With r²SCAN+rVV10, we obtain for Ta₈Rh₂GaSn (P422, tetragonal) a volume of 17.4 Å³ per atom.

Calculations on RaCa₂Sb₂ (P-3m1, trigonal) with HSE06 yield a volume of 40.5 Å³ per atom.

Calculations on YLuO3 (Pnma) with MACE-MPA-0 (machine-learned potential) yield a volume of 13.6 Å³ per atom.

With PBEsol, we obtain for ScNi₈P₂ (C2/m, monoclinic) a volume of 11.5 Å³ per atom.

Calculations on Cs₃TaPo₄ (I-43m, cubic) with r2SCAN yield a volume of 51.8 Å³ per atom.

Calculations on pyrite-type GeN₂ (Pa-3, cubic) with r2SCAN yield a volume of 8.5 Å³ per atom.

With TM, we obtain for CdO (Fm-3m, cubic) a volume of 13.2 Å³ per atom. Experimentally, it has a volume of 12.94 Å³/atom (diffraction).

Calculations on Y2Pt2Sn (P4/mbm) with PBEsol yield a volume of 21.3 Å³ per atom.

With MACE-MPA-0 (machine-learned potential), we obtain for PbSbO2Cl (Cmcm) a volume of 20.0 Å³ per atom. Measurements on it find a volume of 18.69 Å³/atom (diffraction).

Calculations on TaIr₅ (Cmmm, orthorhombic) with LDA yield a volume of 14.3 Å³ per atom.

Calculations on Li2Sr2AsP (Pmc21) with PET-OMAD-S (machine-learned potential) yield a volume of 21.7 Å³ per atom.

Calculations on TiMoSi (P-62m, hexagonal) with r2SCAN yield a volume of 15.0 Å³ per atom.

With r2SCAN, we obtain for Co₂Ni₃Cu₂ (I4mm, tetragonal) a volume of 10.8 Å³ per atom.

Calculations on KNaZnSe₂ (C2/c, monoclinic) with HSE06 yield a volume of 28.3 Å³ per atom.

Calculations on Al₃NiPt (P3m1, trigonal) with HSE12 yield a volume of 14.7 Å³ per atom.

Calculations on CuAl₅ (Pmmm, orthorhombic) with PBEsol yield a volume of 15.2 Å³ per atom.

Calculations on Ti₂NbSi₆ (C222, orthorhombic) with MACE-MPA-0 (machine-learned potential) yield a volume of 14.3 Å³ per atom.

Calculations on InGa3N2Sb2 (R3m) with r²SCAN+D4 yield a volume of 20.3 Å³ per atom.

With r2SCAN, we obtain for AgCu₅ (Cmmm, orthorhombic) a volume of 12.4 Å³ per atom.

With r2SCAN, we obtain for Rh₃Cu₃Ni₂ (Amm2, orthorhombic) (remark: doubtful) a volume of 12.3 Å³ per atom.

Calculations on Ni₂AgCu₅ (Pmm2, orthorhombic) with PBEsol yield a volume of 11.7 Å³ per atom.

With PBEsol, we obtain for Nb₄Mo₈Ir₃Rh (Cm, monoclinic) a volume of 15.6 Å³ per atom.

Calculations on SrPdTe (P-6m2) with r2SCAN yield a volume of 26.6 Å³ per atom.

With MEAM (force field), we obtain for CoFe₃Ni₈ (Fmmm, orthorhombic) a volume of 11.2 Å³ per atom.